Computed values

NiPt3O8 (space group P-3m1)
functional: LDA+U
volume: 10.4 Å³/atom

lanthanum bismuth selenide (La3BiSe2) (space group P-3m1, No. 164), biaxially strained by +0.5% in the (0001) plane
functional: PET-OMAD-S (machine-learned potential)
volume: 30.1 Å³/atom

Mn-Rh-Al compound MnRh2Al (space group P4/mmm, No. 123)
functional: PET-OMat-S (machine-learned potential)
volume: 13.7 Å³/atom

lanthanum indium carbide (La6In2C) (space group Fm-3m, No. 225), P = 6 GPa
functional: DFT-PBEsol
volume: 25.5 Å³/atom

La4RhAg3 (space group Pmm2)
functional: DFT-HSE06
volume: 27.9 Å³/atom

yttrium ruthenium tin germanide (Y3RuSn3Ge2) (space group P-62m, No. 189)
functional: PET-MAD-S 1.6 (machine-learned potential)
volume: 22.2 Å³/atom

calcium molybdenum tungsten oxide (Ca6MoWO12) (space group R-3, No. 148), uniaxially strained by +1% along [11-20]
functional: PET-OMAD-S (machine-learned potential)
volume: 13.7 Å³/atom

Ag2CaSiS4 (space group Pmn21), +1.5% biaxial strain in the (001) plane
functional: DFT-r2SCAN
volume: 23.4 Å³/atom

Cu3AlPt2TaTi (space group Pmm2, No. 25), biaxially strained by -1% in the (001) plane
functional: DFT-PBEsol
volume: 14.0 Å³/atom

C10H6N2O4 (space group P-1, No. 2), P = 3 GPa
functional: optPBE-vdW
volume: 8.9 Å³/atom
expt.: C10H6N2O4 (P-1) at ambient pressure: volume = 10.78 Å³/atom (diffraction)

CdK2GeSe3S (space group Cm, No. 8)
functional: DFT-r2SCAN
volume: 27.1 Å³/atom

Zn5Mg2Se2Te5 (space group R3m, No. 160)
functional: DFT-r2SCAN
volume: 28.1 Å³/atom

PSeCl (space group P21/m, No. 11)
functional: r2SCAN+D3(BJ)
remark: doubtful: it relaxed to a cell whose proportions differ from the given one's by over 8%
volume: 22.8 Å³/atom

Co-Pd-Ni compound CoPd4Ni8 (space group C2/m, No. 12)
functional: MACE-MPA-0 (machine-learned potential)
volume: 12.4 Å³/atom

manganese silicide (Mn5Si3) (space group P63/mcm, No. 193), biaxially strained by -1% in the (0001) plane
functional: DFT-PBEsol
volume: 10.7 Å³/atom
expt.: unstrained Mn5Si3 (P63/mcm): volume = 12.44 Å³/atom (diffraction)

FeSi-type chromium monogermanide, uniaxially strained by -0.75% along [111]
functional: DFT-PBEsol
volume: 12.9 Å³/atom